- intermetallic Pt2CuAl in P4/mmm, tetragonal: PET-OMAD-S (machine-learned potential) single-crystal elastic constant C44 96.05 GPa, Poisson's ratio (Voigt–Reuss–Hill average) 0.313, polycrystalline longitudinal sound velocity 4.610 km s⁻¹, vt (polycrystal) 2.405 km s⁻¹, Debye temperature (elastic) 335.6 K
- fcc Re: rVV10 (remark: doubtful) single-crystal elastic constant C44 215.1 GPa
- layered alpha-LiAlO2: PET-OMAD-S (machine-learned potential) single-crystal elastic constant C44 50.53 GPa, Poisson's ratio (Voigt–Reuss–Hill average) 0.219, polycrystalline longitudinal sound velocity 8.891 km s⁻¹, vt (polycrystal) 5.332 km s⁻¹, Debye temperature (elastic) 876.7 K [expt.: LiAlO2 (phase not stated): Debye temperature 676 K (calorimetric, low-temperature heat capacity)]
- Cu in Fm-3m: DFT-r2SCAN single-crystal elastic constant C44 91.84 GPa, directionally averaged bare plasma frequency 9.262 eV, orientation-averaged ρλ product 6.580 10⁻¹⁶ Ω m², Poisson's ratio (Voigt–Reuss–Hill average) 0.342, polycrystalline longitudinal sound velocity 5.106 km s⁻¹, vt (polycrystal) 2.500 km s⁻¹ [expt.: C44 75.4 GPa (cubic, single crystal, 298 K), plasma energy 8.8 eV (Drude fit to optical data), Poisson's ratio 0.35 (annealed), longitudinal speed of sound 4560 m/s, transverse speed of sound 2320 m/s (A1 (fcc))]
- rock-salt ScSb in Fm-3m, at 3 GPa: DFT-PBEsol single-crystal elastic constant C44 22.24 GPa, Poisson's ratio (Voigt–Reuss–Hill average) 0.295, polycrystalline longitudinal sound velocity 4.827 km s⁻¹, vt (polycrystal) 2.603 km s⁻¹, Debye temperature (elastic) 301.7 K
- LiPdGa2 in Fm-3m: DFT-PBEsol single-crystal elastic constant C44 70.72 GPa, Poisson's ratio (Voigt–Reuss–Hill average) 0.349
- cobalt zirconium silicide (Co2ZrSi2) in I4/mmm, tetragonal: PET-OMAD-S (machine-learned potential) single-crystal elastic constant C44 113.8 GPa, Poisson's ratio (Voigt–Reuss–Hill average) 0.255, polycrystalline longitudinal sound velocity 6.955 km s⁻¹, vt (polycrystal) 3.990 km s⁻¹, Debye temperature (elastic) 559.1 K
- B2 NiGa in Pm-3m: DFT-PBEsol single-crystal elastic constant C44 94.94 GPa, directionally averaged bare plasma frequency 7.289 eV, orientation-averaged ρλ product 7.001 10⁻¹⁶ Ω m², Poisson's ratio (Voigt–Reuss–Hill average) 0.375
- Sn2GeSi in P-4m2, +1.2% biaxial strain in the (001) plane: DFT-PBEsol single-crystal elastic constant C44 41.50 GPa, strain energy per atom 2.113 meV per atom, mean in-plane stress (negative in compression) 1.048 GPa, Poisson's ratio (Voigt–Reuss–Hill average) 0.237, polycrystalline longitudinal sound velocity 4.455 km s⁻¹, vt (polycrystal) 2.615 km s⁻¹
- intermetallic Ru3Ag in P4/mmm, tetragonal: PET-OMAD-S (machine-learned potential) single-crystal elastic constant C44 131.6 GPa, Poisson's ratio (Voigt–Reuss–Hill average) 0.288, polycrystalline longitudinal sound velocity 5.709 km s⁻¹, vt (polycrystal) 3.117 km s⁻¹, Debye temperature (elastic) 427.9 K
- Ti2HfCN2 in I4/mmm, tetragonal: PET-OMAD-S (machine-learned potential) single-crystal elastic constant C44 135.3 GPa, Poisson's ratio (Voigt–Reuss–Hill average) 0.232, polycrystalline longitudinal sound velocity 7.554 km s⁻¹, vt (polycrystal) 4.463 km s⁻¹, Debye temperature (elastic) 675.4 K
- Al3P2As in P3m1, trigonal: PET-OMAD-S (machine-learned potential) single-crystal elastic constant C44 35.00 GPa, Poisson's ratio (Voigt–Reuss–Hill average) 0.280, estimated Vickers hardness (empirical correlation) 6.054 GPa, polycrystalline longitudinal sound velocity 6.803 km s⁻¹, vt (polycrystal) 3.759 km s⁻¹, Debye temperature (elastic) 450.2 K
- chalcopyrite GaAlAs2 in I-42d, tetragonal: PET-OMAD-S (machine-learned potential) single-crystal elastic constant C44 48.45 GPa, Poisson's ratio (Voigt–Reuss–Hill average) 0.263, estimated Vickers hardness (empirical correlation) 5.559 GPa, polycrystalline longitudinal sound velocity 5.052 km s⁻¹, vt (polycrystal) 2.866 km s⁻¹, Debye temperature (elastic) 334.4 K
- titanium scandium nitride (Ti2ScN) in P63/mmc, hexagonal: PET-OMat-S (machine-learned potential) single-crystal elastic constant C44 28.73 GPa, Poisson's ratio (Voigt–Reuss–Hill average) 0.299, polycrystalline longitudinal sound velocity 6.418 km s⁻¹, vt (polycrystal) 3.434 km s⁻¹, Debye temperature (elastic) 460.4 K
- hexagonal TiB2: PET-OMAD-S (machine-learned potential) single-crystal elastic constant C44 238.2 GPa, highest zone-center phonon frequency of the computed cell 898.8 1/cm, Poisson's ratio (Voigt–Reuss–Hill average) 0.119, polycrystalline longitudinal sound velocity 11.18 km s⁻¹, vt (polycrystal) 7.352 km s⁻¹, Debye temperature (elastic) 1180 K [expt.: C44 262.6 GPa (single crystal, 300 K), Poisson's ratio 0.11 (298 K), longitudinal speed of sound 10850 m/s, or 10.85 km/s (ceramic, ultrasonic), transverse speed of sound 7.32 km/s (ceramic, density 4.48 g/cm3), Debye temperature 1024 K]
- KInTe2 in I4/mcm: PET-OMAD-S (machine-learned potential) single-crystal elastic constant C44 9.00 GPa, Poisson's ratio (Voigt–Reuss–Hill average) 0.251, polycrystalline longitudinal sound velocity 2.512 km s⁻¹, vt (polycrystal) 1.448 km s⁻¹, Debye temperature (elastic) 148.8 K